First-principles data

Q: What does DD-RSH-CAM with spin-orbit coupling give for ScGa7N8 [Cm]?
A: The calculated E_g is 3.76 eV.

Q: What does r2SCAN meta-GGA give for Rb4Sc14Se14S7 [R3]?
A: The enthalpy of formation is -1.99 eV per atom.

Task: estimate the the study of a defect (r2SCAN+rVV10, against HSE06's band edges, with one trapped carrier's self-interaction removed) result for Sb on Te's site in BaTeI [Immm].
Answer: mid-gap defect formation energy in the most favourable chemical-potential limit 1.94 eV

Q: What does DD-r2SCANH with spin-orbit coupling give for LaY5W4Sb2O24 [P2]?
A: The DD-r²SCANH E_g(min. direct) − E_g(fundamental) is 0.00 eV.

Task: estimate the r2SCAN meta-GGA result for Mg7Nb18O36 [P-3m1].
Answer: enthalpy of formation -2.66 eV per atom

Q: What does the study of doping limits (r2SCAN+rVV10, against HSE06's band edges) give for Al2Te2S [Cc]?
A: The E_F − E_V at the p-type doping limit is 0.65 eV.

Q: What does r2SCAN meta-GGA give for SnB3O6 [Pa-3]?
A: The B_0 is 9 GPa.

Task: estimate the r2SCAN meta-GGA result for MgFeIr3Be [P3m1].
Answer: enthalpy of formation -0.32 eV per atom

Task: estimate the r2SCAN meta-GGA result for ordered RuGe0.5Si0.5 [Fm-3m].
Answer: enthalpy of formation -0.41 eV per atom

Task: estimate the HSEsol result for Mg27PtSe26 [F-43m].
Answer: cell volume per atom 25.9 A^3/atom

Q: What does r2SCAN meta-GGA give for a CoPdPt2(0001) slab [R3m] (slab: large)?
A: The energy of adsorption of H2O (r²SCAN meta-GGA) is -0.34 eV.

Task: estimate the HSE06 hybrid DFT result for LaY3Al4O12 [Pm].
Answer: calculated E_g 6.80 eV

Task: estimate the r2SCAN meta-GGA result for a Ta2NbW4Re2(114) slab [I4/mmm].
Answer: work function Φ 4.16 eV

Q: What does r2SCAN+rVV10 give for bismuth monosulfide [P-3m1]?
A: The magnetic moment per atom is 0.00 μB/atom.

Task: estimate the r2SCAN meta-GGA result for YNiSi3 [Cmmm].
Answer: cell volume per atom 16.2 A^3/atom
When YNiSi3 (Amm2) is measured, the volume is 16.59 Å³/atom (diffraction).

Task: estimate the r2SCAN meta-GGA result for the (221) surface of Nb4FeOs3Sb4 [P-43m] (no spin) (remark: may be polar).
Answer: surface energy 2.12 J/m²